Calculated properties

Within PBE, SnGeSi2O8 (Pmmm) (+2.25% shear strain between [100] and [001]) is found to have a hole mass (harmonic mean over directions) of 1.525 m_e, an energy relative to the unstrained cell of 1.631 meV/atom and a shear stress of 2.403 GPa. Ca1 La1 O6 Ru2 (Fm-3m) was studied in PBEsol, where its density of states within about 0.2 eV of the Fermi level equals 0.611 states/eV per atom, its spin polarisation near the Fermi level equals -31.56 % and its largest spin moment on one atom equals 0.738 μB. O5 Ta1 V1 (Pm) was studied in HSE06, where its theoretical smallest direct gap equals 2.701 eV. Within PBE, MgCdSTe (R3m) (-0.5% biaxial strain in the (11-20) plane) (remark: without LO-TO splitting) is found to have a highest zone-center phonon of 260 cm⁻¹. beta-BiI was studied in LDA, where its lowest optical phonon at the zone centre (negative if imaginary) equals 23.02 cm⁻¹. Within PBEsol, Ba1 O3 S1 (P2₁/m) (on the lattice of PbSO3) (remark: without LO-TO splitting) is found to have a highest zone-center phonon of 952 cm⁻¹. Within HSE06, Cd1 Ga3 O12 Sc3 Zn2 (Cm) (-3% uniaxial strain along [010], other dimensions held) is found to have a theoretical smallest direct gap of 3.990 eV. Within PBE, ordered Si₀.₅Ge₀.₂₅Sn₀.₂₅ (R3m) is found to have a density of states within about 0.2 eV of the Fermi level of 0.041 states/eV per atom. B1 CdS was studied in r²SCAN (remark: doubtful: it includes the strain energy of another functional's geometry), where its energy relative to the wurtzite structure equals 86.47 meV/atom. Within PBEsol, Be3Ti (R-3m) (+2.4% uniaxial strain along [11-20]) is found to have a density of states within about 0.4 eV of the Fermi level of 0.532 states/eV per atom, a spin polarisation near the Fermi level of -8.99 %, a largest spin moment on one atom of 0.587 μB, an energy relative to the unstrained cell of 4.036 meV/atom and a uniaxial stress, positive in tension of 5.319 GPa. Within PET-MAD-S 1.6 (machine-learned potential), Al3Ga3N4As2 (P3m1) is found to have an elastic constant C44 of 57.83 GPa. alpha-HGaO2 (Pnma) (+1.5% uniaxial strain along [010]) was studied in PBEsol, where its volume equals 8.2 Å³ per atom. As measured, unstrained HGaO2 (Pnma) has a volume of 8.21 Å³/atom (303 K, diffraction). AlCo (C2/m) was studied in PET-OMat-S (machine-learned potential), where its formation energy equals -0.37 eV per atom. Measurements on AlCo (B2, Pm-3m) find a formation enthalpy of -108.4 kJ/mol. C1 Nb1 (Fm-3m) (on the lattice of VC) was studied in r²SCAN, where its density of states within about 0.2 eV of the Fermi level equals 0.275 states/eV per atom, its mean Fermi velocity equals 10.01 10⁵ m/s, its shear modulus (Hill average) equals 348.1 GPa, its Young's modulus (Hill average) equals 901.9 GPa, its elastic constant C11 equals 1613 GPa and its elastic constant C12 equals 295.8 GPa. As measured, unstrained C1 Nb1 (cubic, Fm-3m) has a shear modulus of 200 GPa (293 K) and a Young's modulus of 500 GPa (300 to 700 K). Cu4 Sc1 Y3 (Im-3m) (+0.5% biaxial strain in the (111) plane) was studied in PBEsol, where its volume equals 19.3 Å³ per atom. Within MACE-MPA-0 (machine-learned potential), Ba4 Bi3 Na1 O1 (I4/mcm) (+1% uniaxial strain along [001]) is found to have an energy relative to the unstrained cell of 0.405 meV/atom and a uniaxial stress, positive in tension of 0.359 GPa. Within TPSS, KCaWNbO6 (F-43m) is found to have a formation energy of -2.42 eV per atom. HfZr2TiO8 (Pm) (+2.4% shear strain between [010] and [100]) was studied in r²SCAN, where its theoretical smallest direct gap equals 2.760 eV. Al3 As1 In3 P3 Sb2 (P1) was studied in PBE+D4, where its density of states within about 0.4 eV of the Fermi level equals 0.033 states/eV per atom. Within SevenNet-l3i5 (machine-learned potential), ordered Ge₀.₂₅Si₀.₇₅ (P3m1) is found to have a volume of 21.2 Å³ per atom. Ni (+1.5% biaxial strain in the (001) plane) was studied in PBEsol, where its magnetic moment equals 0.66 μB per atom. When unstrained Ni (Fm-3m) is measured, the saturation moment per atom is 0.606 μB (at absolute zero). C5 Si3 (Cm) was studied in rev-vdW-DF2, where its volume equals 11.6 Å³ per atom. Ag2 Nb1 O6 Ta1 (R3) (at 6 GPa) was studied in PBEsol, where its volume equals 11.6 Å³ per atom. Li2 O6 S1 Zr1 (R3) was studied in TPSS (remark: doubtful: it includes the strain energy of another functional's geometry), where its formation energy equals -1.92 eV per atom. Within WC, Mo1 Nb1 S4 (P-6m2) (+3% biaxial strain in the (0001) plane, other dimensions held) (remark: doubtful: it includes the strain energy of another functional's geometry) is found to have an energy relative to the unstrained cell of 24.03 meV/atom. Within PBE, Al3 N1 P2 (P3m1) is found to have an elastic constant C44 of 44.02 GPa, a Poisson's ratio (Hill average) of 0.290, a Vickers hardness (empirical estimate) of 7.187 GPa, a longitudinal speed of sound in a polycrystal of 7.996 km/s, a transverse speed of sound in a polycrystal of 4.348 km/s and an elastic Debye temperature of 559.0 K. ordered SnS₀.₅Se₀.₅ (P4/mmm) was studied in r²SCAN, where its volume equals 26.0 Å³ per atom. Within PBE, HfTiSi4 (F222) (+2% uniaxial strain along [001], other dimensions held) is found to have a mean distance to the nearest neighbour of 2.631 Å, a shortest distance from Si to its first shell of neighbours of 2.613 Å and a longest distance from Si to its first shell of neighbours of 3.331 Å. Within r²SCAN, B33 CuZr (+3% biaxial strain in the (100) plane) is found to have a theoretical band gap of 0.00 eV. Within PBE+D3(BJ), 2H-WSSe (P63mc) (+4.5% shear strain between [1-100] and [11-20]) is found to have a static dielectric constant of 12.7. Cl1 Ge2 Sc3 (P-3m1) was studied in PBEsol, where its formation energy equals -1.00 eV per atom. Within PBE, Co12 Lu2 P7 (P-6) is found to have a lattice constant a of 8.968 Å and a lattice constant c of 3.553 Å.